Calculated properties

According to HSE06+D3(BJ), C₄H₅NO₄S in P1̄ (+2% (100) biaxial strain, out-of-plane dimension fixed) has a computed band gap of 4.92 eV.
According to PET-OMAD-S (machine-learned potential), In₄AlPSb₄ in Imm2 has a lowest optical phonon at the zone centre (negative if imaginary) of 30.33 cm⁻¹.
At the GGA-PBEsol level, Nb5In2Sn in I4/mmm shows a volume of 18.6 Å³/atom.
At the LDA level, TaCo in Pm3̄m (under biaxial strain of -1% in the (001) plane) (remark: not the ground state; doubtful) shows a volume of 13.5 Å³/atom.
According to r²SCAN, Co₃PdNi₂ in Amm2 has a net magnetic moment of 1.25 μB/atom.
At the r²SCAN level, Li₂YScTe₄ in Cmmm shows a density of 5.048 g/cm³ and a mean distance to the nearest neighbour of 2.919 Å.
At the HSE06+BSE level, MgLa₂ZrO₆ in R3̄ (under biaxial strain of +1.5% in the (0001) plane) (remark: doubtful) shows a binding energy of the lowest direct exciton of 0.668 eV and an energy of the lowest bright exciton of 5.250 eV.
According to GGA-PBEsol, CrInAl₂ in I4/mmm has a volume of 16.0 Å³/atom.
At the r2SCAN+D3(BJ) level, CO₂ in Pnma shows a lowest optical phonon at the zone centre (negative if imaginary) of 46.22 cm⁻¹.
According to r²SCAN, PdCd₂ in C2/m has a volume of 18.1 Å³/atom.
According to GFN1-xTB (tight binding), GaAl2P3 in P3m1 (+1.6% uniaxial strain along [0001]) has an energy relative to the unstrained cell of 1.964 meV/atom and a uniaxial stress, positive in tension of 1.850 GPa.
At the GGA-PBEsol level, AgAl₂AsSe₂ in I4̄m2 shows a formation energy of -0.50 eV/atom.
According to PET-OMat-S+D3(BJ) (machine-learned potential), elpasolite Cs₂KGaF₆ has a volume of 18.6 Å³/atom.
According to r²SCAN, Hg8SeTe7 in Pmm2 (-1.2% biaxial strain in the (001) plane) has a longest distance from Te to its first shell of neighbours of 2.853 Å and a strain normal to the (001) plane of 1.689 %.
At the LDA level, rock-salt RbF shows a mean electron effective mass of 0.44 m_e.
According to v2-sregTM, RaSr2PdO5 in Immm (+1.6% uniaxial strain along [010], other dimensions held) has a density of states within about 0.2 eV of the Fermi level of 0.250 states/eV per atom.
According to MS2, W2MoVTe8 in P3m1 has a net magnetic moment of 0.08 μB/atom.
According to HSE06+D3(BJ), HfTiSe4 in C2 (remark: doubtful: it includes the strain energy of another functional's geometry) has a formation energy of -1.38 eV/atom.
According to rev-vdW-DF2, MoSeTe in Cm (-1.5% (100) biaxial strain, out-of-plane dimension fixed) (remark: doubtful) has a mean electron effective mass of 0.50 m_e.
Measurements on Bi2SeO5 (Aem2) find a = 11.425, b = 16.244, c = 5.487 Å (293 K, diffraction, on the paper's own axes). At the r2SCAN+D3(BJ) level, alpha-Bi₂SeO₅ shows a lattice constant a of 11.36 Å, a lattice constant b of 16.27 Å, a lattice constant c of 5.480 Å, a density of 7.567 g/cm³ and a mean distance to the nearest neighbour of 1.928 Å.
At the PBEsol+SOC level, NiRhPdGa in F4̄3m shows a density of states within about 0.2 eV of the Fermi level of 1.153 states/eV per atom, a largest spin moment on one atom of 0.547 μB and a largest orbital moment on one atom, in size of 0.077 μB.
According to GGA-PBEsol, Bi₂TeO₆ in Aea2 (under biaxial strain of +1.5% in the (001) plane) has a hole mass (harmonic mean over directions) of 2.842 m_e, an energy relative to the unstrained cell of 3.647 meV/atom and a mean in-plane stress, positive in tension of 3.155 GPa.
At the r²SCAN level, CoAuCuBi₃ in P3̄m1 (under biaxial strain of -2.4% in the (112̄0) plane) shows a density of states within about 0.4 eV of the Fermi level of 0.594 states/eV per atom, an energy relative to the unstrained cell of 9.674 meV/atom and a mean in-plane stress, positive in tension of -3.014 GPa.
According to GGA-PBEsol, ordered Ge₀.₈₁₂₅Sn₀.₁₈₇₅ in R3m has a volume of 25.0 Å³/atom.
At the TM level, Fe₅Co₂ in C2/m shows a net magnetic moment of 2.31 μB/atom.
According to SOGGA, Sn4SiGe3 in Pmm2 has a formation energy of 0.09 eV/atom.
According to GGA-PBEsol, Fe₇Co₂ in P3̄m1 has a net magnetic moment of 2.29 μB/atom.
At the SOGGA level, I₂Br in C2 (-1% uniaxial strain parallel to [100]) shows a mean electron effective mass of 0.73 m_e.
At the PET-OMat-S (machine-learned potential) level, Nb3V3RhGa in R3 shows a shear modulus (Hill average) of 66.84 GPa, a Young's modulus (Hill average) of 177.8 GPa, an elastic constant C11 of 260.4 GPa, an elastic constant C12 of 129.7 GPa, an elastic constant C13 of 133.5 GPa and an elastic constant C33 of 253.5 GPa.
As measured, C4HClN2S2 (P21/c) at ambient pressure has a volume of 16.40 Å³/atom (100 K, diffraction). According to PET-OMat-S+D3(BJ) (machine-learned potential), C4HClN2S2 in P21/c (at 1 GPa) has a volume of 15.0 Å³/atom.
At the r²SCAN level, Ag₂NiCu₂Al₅ in Cm shows a formation energy of -0.21 eV/atom.
According to GGA-PBEsol, MnGaB in Cmmm has a volume of 10.7 Å³/atom.